Computed values

Calculations on Rh₂Pd₃ (R3̄m) (under 2 GPa) with r²SCAN yield a mean atomic volume of 14 Å³ per atom.
Calculations on MgIn2SnN4 (I-42m) (on the lattice of MgIn2GeN4) with BLYP yield a calculated Eg of 0.5 eV.
Calculations on Ta4ZnPbC2 (P-6m2) with LDA (remark: doubtful: it includes the strain energy of another functional's geometry) yield a formation energy of -0.3 eV/atom.
With r²SCAN, we obtain for Nb₅Pb (Cmmm) a largest Pb–ligand distance in the first coordination shell of 3.497 Å.
With SCAN+rVV10, we obtain for Mn₂AgAl₃ (P4/mmm) (uniaxial strain ∥ [001]: -1.5%) a net spin moment of 0.8 μ_B/atom.
With HSE06, we obtain for Zr₂V₂C₃N (R3̄m) (constrained to the Ti₂V₂C₃N lattice) a DOS near EF (about ±0.2 eV) of 0.279 states/eV per atom, a Voigt–Reuss–Hill shear modulus of 233.8 GPa, an E_VRH of 605.1 GPa, an elastic constant C11 of 775.1 GPa, an elastic constant C12 of 250.8 GPa and an elastic constant C13 of 422.6 GPa.
Calculations on RhCu₇ (P6̄m2) (under 10 GPa) with LDA yield a calculated Eg of 0.0 eV.
Calculations on FeCuGa₂ (P4/mmm) with r²SCAN (remark: doubtful: it relaxed to a cell whose proportions differ from the given one's by over 8%) yield a net spin moment of 0.6 μ_B/atom.
With LDA, we obtain for C28H20N2O4 (C2/c) (at 1.5 GPa) a calculated Eg of 0.9 eV.
Calculations on HfFeIr₂ (P4/mmm) with MACE-MPA-0 (machine-learned potential) yield an elastic constant C44 of 115.6 GPa, a ν (Hill average) of 0.303, a longitudinal acoustic velocity (polycrystalline average) of 4.480 km/s, a transverse elastic wave velocity in the polycrystal of 2.380 km/s and a Debye temperature from elastic wave velocities of 319.7 K.
With r²SCAN, we obtain for C14 TiCr₂ (P6₃/mmc) ((101̄0) biaxial strain, ε = -0.75%) a mean atomic volume of 13 Å³ per atom. Experimentally, unstrained TiCr2 (P63/mmc) has a volume of 14.05 Å³/atom (diffraction).
Calculations on IrAgCu₂Ga₄ (P3m1) with HSE06 (remark: doubtful: it includes the strain energy of another functional's geometry) yield a formation energy of -0.2 eV/atom.